Computed values

| crystal | space group | case | functional | result | observed |
|---|---|---|---|---|---|
| CsIr2Sb2 | I4/mmm | - | r²SCAN | theoretical density 9.01 g/cm3; formation energy ΔEcp relative to the most competing phases -18 meV/atom; crystal binding energy relative to isolated atoms 4.40 eV atom⁻¹; Fermi-level density of states 0.28 per eV per atom | - |
| Ca2DySi3(610) | Pnma | - | r²SCAN | work function Φ 3.51 eV | - |
| SrGa2B2O7 | Cmcm | - | r²SCAN | computed smallest direct band-gap energy Eg,dir 4.94 eV | - |
| Hf2S | P63/mmc | (0001) surface | r²SCAN | surface energy 1.47 J m⁻² | - |
| Be2SiO4 | I-4 | - | r²SCAN | electronic part of the relative permittivity at the r²SCAN level 2.83 | - |
| silicon grown at 1200 °C with gallium and tin doping concentrations of 10^19.97 and 10^20.7 cm⁻³ | - | - | VASP (PBEsol) | common logarithm of the number of holes per cubic centimeter 19.97; compensating charge density (log10 of the value in cm⁻³) 14.79; log10 of the solubility limit in cm⁻³ 20.36; chemical potential excess over saturation 0.0509 eV | - |
| Al(CN)3 | Fm-3m | - | r2SCAN+rVV10 | theoretical density 1.25 g/cm3; formation energy ΔEcp relative to the most competing phases 466 meV/atom; crystal binding energy relative to isolated atoms 5.92 eV atom⁻¹ | - |
| 2H-AlN voltage-blocking layer 10 µm thick with 2e16 cm-3 doping | - | - | VASP (mBJ) | VBR 5380 V; critical electric field strength Ecr 7.56 MV/cm; common logarithm of the tunnelling current at the onset of breakdown -8.69 A/cm²; electron drift velocity at breakdown 0.702 10⁷ cm/s | - |
| Si: the Si(001) surface with 1 Al and 3 N added, structure 068ffe | - | - | Our DFT code (PBEsol) | E − E_initial -3.41 eV | - |
| Ga-doped Si (10^19.85 cm⁻³) grown at 1200 °C | - | - | HSE (25% exact exchange in Si, 33% in Ge) defect energies with mass action | common logarithm of the number of holes per cubic centimeter 19.85; chemical potential excess over saturation -0.121 eV | - |
| CuGaSe2, doped with 10^16 cm⁻³ Zn, grown at 950 °C with anion share 1 and copper share 1 and 10^−2 bar of hydrogen, annealed at 400 °C | - | - | VASP (PBEsol) | chemical potential excess over saturation -1.45 eV | - |
| Hf3Ru2Au4 | I4/mmm | - | r²SCAN | largest atom-resolved magnetic moment 0.30 Bohr magnetons; magnetic polarization J 0.03 T; magnitude of the spin polarization at the Fermi level 19 %; magnetic energy difference ΔE = E_other − EFM (lowest-energy other order) 0.0 meV per magnetic atom | - |
| PdPtCu(10-2) | P2/m | - | r²SCAN | surface energy 1.65 J m⁻² | - |
| Na3ScV2O8 | P-3 | - | r²SCAN | theoretical density 3.09 g/cm3; formation energy ΔEcp relative to the most competing phases 26 meV/atom; crystal binding energy relative to isolated atoms 5.52 eV atom⁻¹ | - |
| RhIrCu2 | R-3m | - | r²SCAN | magnetic moment 0.00 μB/atom | - |
| CsPd2BiSb | I4mm | - | GGA-PBE | theoretical density 7.03 g/cm3; formation energy ΔEcp relative to the most competing phases 46 meV/atom; crystal binding energy relative to isolated atoms 3.04 eV atom⁻¹; Fermi-level density of states 0.51 per eV per atom | - |
| Cu5In2Al3O10 | P-1 | gap: HSE06, wavelength: 589, thickness: 500 | r²SCAN | computed Kane energy at the minimum direct band gap 0.00 eV | - |
| KPtGe2As(101) | I4mm | - | r2SCAN+rVV10 | surface energy 0.79 J m⁻² | - |
| MnP-type FeP | Pnma | (101) surface | RPBE | DFT-RPBE adsorption energy E_ads of H -0.13 eV | - |
| LiPdTe(110) | F-43m | - | r2SCAN+rVV10 | surface energy 0.79 J m⁻² | - |
| La2IrAu | Fm-3m | - | r2SCAN+rVV10 | volume per atom 24.4 Å³ per atom | - |
| cubic BaSnO3 | Pm-3m | - | r2SCAN+rVV10 | theoretical density 7.23 g/cm3; formation energy ΔEcp relative to the most competing phases -41 meV/atom; crystal binding energy relative to isolated atoms 5.41 eV atom⁻¹ | density = 7.24 g/cm³ (cubic, 298 K) |
| Nd4CdS5F4 | P4/nmm | - | r²SCAN | mean surface energy of the equilibrium morphology 0.62 J m⁻²; largest {hkl} Wulff area fraction 49 %; Wulff shape flatness 2.05; elongation of the Wulff shape 1; sphericity of the equilibrium crystal shape 0.82; formation energy at a particle size of 5 nm -2.871 eV atom⁻¹ | - |
| Ba2MgZn2 | P4/mbm | - | GGA-PBEsol | volume per atom 31.0 Å³ per atom | - |
| LiCuIn2Se4 | I-4 | - | r2SCAN+rVV10 | theoretical density 5.13 g/cm3; formation energy ΔEcp relative to the most competing phases 5 meV/atom; crystal binding energy relative to isolated atoms 3.51 eV atom⁻¹ | - |
| Li2GeO3 | C2/m | - | HSE | computed Eg 6.42 eV | Li2GeO3 (Cmc21): optical gap = 6.0 eV |
| SiO2 (CFI framework, T = 370 K, p = 1 bar) | - | - | PBE-D3(BJ) | relative energy (quartz form = 0) 9.08 kJ/mol per T | - |
| Cd3BeTe4 | I-42m | - | r²SCAN | volume per atom 31.6 Å³ per atom | - |
| Li2Cu3Ge | R-3m | - | r²SCAN | magnetic moment 0.00 μB/atom | - |
| InRh3V4O16 | P2/m | - | r²SCAN | E_form -1.96 eV atom⁻¹ | - |
| GdCoGa2 | Cmmm | - | r²SCAN | volume per atom 18.2 Å³ per atom | - |
| BaCu3Zn2(0001) | P6/mmm | - | r²SCAN | surface energy 0.89 J m⁻² | - |